First-principles data

Cr2 Hf1 N5 Ti2 (R3m) / PBEsol / magnetic moment 0.5 μB/atom
As1 Bi1 Mg2 O6 (R3), on the lattice of Mg2ScBiO6 / HSEsol / computed smallest direct gap 3.880 eV / hole mass (harmonic mean over directions) 2.151 m_e
As3 Ga1 In4 P2 (Cm) / B1WC / computed smallest direct gap 0.713 eV
Ba1 Li2 O4 Si1 (I-42m), +1% biaxial strain in the (100) plane / r2SCAN+rVV10 (remark: doubtful) / hole mass (harmonic mean over directions) 1.245 m_e
Ca1 Ge1 Mg1 (P-62m), +2.4% uniaxial strain along [0001] / PET-OMat-S (machine-learned potential) / energy relative to the unstrained cell 3.144 meV/atom / uniaxial stress, positive in tension 1.774 GPa
ordered In0.5Sc0.5N (P3m1) / r2SCAN (remark: doubtful) / hole mass (harmonic mean over directions) 0.297 m_e
EuMg2Au2 (I4/mmm) / MACE-MPA-0 (machine-learned potential) / formation energy -0.6 eV/atom
Cu1 La2 O4 (Cmce), -1.5% biaxial strain in the (001) plane / SevenNet-l3i5 (machine-learned potential) / volume 14 Å³/atom [experimental value: unstrained Cu1 La2 O4 (Cmce): volume = 13.63 Å³/atom (diffraction)]
As1 B4 Bi1 Sb2 (Amm2) / r2SCAN / hole mass (harmonic mean over directions) 0.183 m_e
AlYCu2 (Fm-3m), on the lattice of AlYAg2 / AM05 / density of states within about 0.2 eV of the Fermi level 0.451 states/eV per atom / mean Fermi velocity 6.000 10⁵ m/s
Al1 Ni12 P3 (P4/mmm), at 12 GPa / LDA / density of states within about 0.4 eV of the Fermi level 0.704 states/eV per atom
Al2 Ca1 Mg1 Zn2 (P-3m1) / SevenNet-0 (machine-learned potential) / shear modulus (Hill average) 19.17 GPa / Young's modulus (Hill average) 50.64 GPa / elastic constant C11 98.11 GPa / elastic constant C12 48.05 GPa / elastic constant C13 32.28 GPa / elastic constant C33 45.56 GPa
gamma-ZrH (P42/mmc), +0.8% biaxial strain in the (001) plane / PBEsol / volume 13 Å³/atom [experimental value: unstrained ZrH (P42/mmc): volume = 13.01 Å³/atom (diffraction)]
Cr1 Hf2 Mn1 (Fm-3m), -1% uniaxial strain along [111] / MACE-MPA-0 (machine-learned potential) / energy relative to the unstrained cell 0.673 meV/atom / uniaxial stress, positive in tension -1.335 GPa
Bi1 Ga1 Se2 (R-3m) / WC (remark: doubtful: it includes the strain energy of another functional's geometry) / formation energy -0.3 eV/atom
CH3N3O2S (P-1), +3% uniaxial strain along [001] / DD-r2SCANH / computed smallest direct gap 8.385 eV
ScGaSi2 (P-3m1) / N12 / formation energy -0.4 eV/atom
Mn2 S6 Ti1 (C2/m), at 4 GPa / rev-vdW-DF2 / magnetic moment 0.6 μB/atom
Hf2Cu2PbSiAs2 (P-4m2) / HSE06 / formation energy -0.4 eV/atom
P1 Sb1 Se1 (P4/nmm) / HSE06+D3(BJ) / formation energy 0.2 eV/atom
Cu2 Hg1 S2 Si1 Te2 (Fmm2) / r2SCAN (remark: doubtful: the gap is so narrow that the bands may be inverted) / hole mass (harmonic mean over directions) 0.530 m_e
Ge1 Ni2 Si3 Ti4 (Amm2) / LAK (remark: doubtful: it includes the strain energy of another functional's geometry) / formation energy -0.6 eV/atom
Cs2 F9 K1 V2 (P63/mmc) / PBE+U / largest spin moment on one atom 1.890 μB
Ir2 Np1 Si2 (P4/nmm), +2.25% uniaxial strain along [001] / WC (remark: not the ground state) / density of states within about 0.2 eV of the Fermi level 1.854 states/eV per atom / spin polarisation near the Fermi level 74.19 % / largest spin moment on one atom 3.316 μB